First-principles data

## NiAs-type PtSn (space group P63/mmc)
AM05 results
volume per atom: 20.2 Å³/atom
experiment: volume = 19.78 Å³/atom (diffraction)

## Mn-Ni-Ga compound MnNi$_{6}$Ga (space group No. 123), -0.8% uniaxial strain along [001]
GGA-PBEsol results
volume per atom: 10.8 Å³/atom

## V2Mo5 (space group C2/m)
HSE results
volume per atom: 14.7 Å³/atom

## Ni-Al compound NiAl$_{2}$ (space group No. 12)
PET-MAD-S 1.6 (machine-learned potential) results
volume per atom: 13.3 Å³/atom

## YPd2 (space group Fd-3m)
TPSS results
volume per atom: 18.6 Å³/atom

## ordered SrHf$_{0.5}$Zr$_{0.5}$P$_{2}$ (space group No. 2)
MACE-MPA-0 (machine-learned potential) results
volume per atom: 23.0 Å³/atom

## ordered CuIn$_{0.5}$Al$_{0.5}$S$_{1.5}$Te$_{0.25}$Se$_{0.25}$ (space group No. 1), at 1 GPa
MACE-MPA-0 (machine-learned potential) results
volume per atom: 21.5 Å³/atom

## Mo2NiAs (space group P21/m)
GGA-PBEsol results
volume per atom: 13.8 Å³/atom

## Ag-Al compound Ag$_{7}$Al (space group No. 69)
SevenNet-0 (machine-learned potential) results
volume per atom: 17.7 Å³/atom

## Ni-Pt compound NiPt (space group No. 38), +1% uniaxial strain along [001]
MEAM (force field) results
volume per atom: 13.1 Å³/atom

## SrAg2F8 (space group I422)
PET-MAD-S 1.6 (machine-learned potential) results
volume per atom: 16.0 Å³/atom

## CS$_{2}$Sc$_{4}$Se (space group No. 2)
GGA-PBEsol results
volume per atom: 16.6 Å³/atom

## Ta-Co compound Ta$_{3}$Co (space group No. 63)
HSE results
remark: doubtful: a missing or small moment may come from starting with too little spin, or none
volume per atom: 16.1 Å³/atom

## titanium cobalt silicide TiCo$_{6}$Si$_{5}$ (space group No. 65)
r²SCAN results
volume per atom: 10.9 Å³/atom

## cesium erbium vanadium oxide Cs$_{3}$ErV$_{2}$O$_{8}$ (space group No. 164)
r²SCAN results
volume per atom: 19.1 Å³/atom

## tantalum cobalt boride TaCo$_{2}$B$_{4}$ (space group No. 71)
HSE results
volume per atom: 8.2 Å³/atom

## CH$_{4}$N$_{2}$Se (space group No. 113)
r²SCAN+D3(BJ) results
volume per atom: 13.6 Å³/atom

## zirconium nitride ZrN (space group No. 194)
PET-OMat-S (machine-learned potential) results
volume per atom: 12.4 Å³/atom
experiment: ZrN (Fm-3m): volume = 11.99 Å³/atom (diffraction)

## lanthanum cobalt boride LaCo$_{12}$B$_{6}$ (space group No. 166)
HSE results
remark: doubtful
volume per atom: 10.6 Å³/atom

## Sc-Fe-Co-Al compound Sc$_{2}$Fe$_{2}$CoAl (space group No. 12), +2% biaxial strain in the (100) plane
GGA-PBEsol results
volume per atom: 14.4 Å³/atom

## NaCrSe2 (space group P-3m1), at 1.5 GPa
WC results
volume per atom: 19.8 Å³/atom
experiment: NaCrSe2 (R-3m) at ambient pressure: volume = 20.34 Å³/atom (4 K, diffraction)

## Sr-Au-Zn compound Sr$_{4}$AuZn$_{3}$ (space group No. 25), -3% biaxial strain in the (001) plane
GGA-PBEsol results
volume per atom: 29.0 Å³/atom

## HgAg5Zn2 (space group I4/mmm)
GGA-PBEsol results
volume per atom: 16.6 Å³/atom

## rubidium telluride RbTe (space group No. 189)
r²SCAN results
volume per atom: 48.5 Å³/atom

## ordered NaZnGe$_{0.5}$Sn$_{0.5}$ (space group No. 187)
r²SCAN results
volume per atom: 20.9 Å³/atom

## CS$_{2}$ (space group No. 136), at 4 GPa
HSE06+D3 results
volume per atom: 20.9 Å³/atom

## Sc2C (space group P-3m1), -0.75% biaxial strain in the (0001) plane
CHGNet 0.3.0 (machine-learned potential) results
volume per atom: 17.9 Å³/atom

## F$_{3}$In$_{2}$P$_{3}$Sc$_{2}$ (space group No. 5), +3% uniaxial strain along [010]
GGA-PBEsol results
volume per atom: 20.0 Å³/atom

## AuC$_{2}$GeMo$_{4}$ (space group No. 187)
HISS results
volume per atom: 13.3 Å³/atom

## calcium zinc oxide CaZnO$_{2}$ (space group No. 59)
MACE-MPA-0 (machine-learned potential) results
volume per atom: 12.1 Å³/atom

## GePtSiTa$_{2}$ (space group No. 87)
r²SCAN results
volume per atom: 15.5 Å³/atom

## AsNa$_{2}$S$_{2}$ScSe$_{2}$ (space group No. 10)
optPBE-vdW results
volume per atom: 22.2 Å³/atom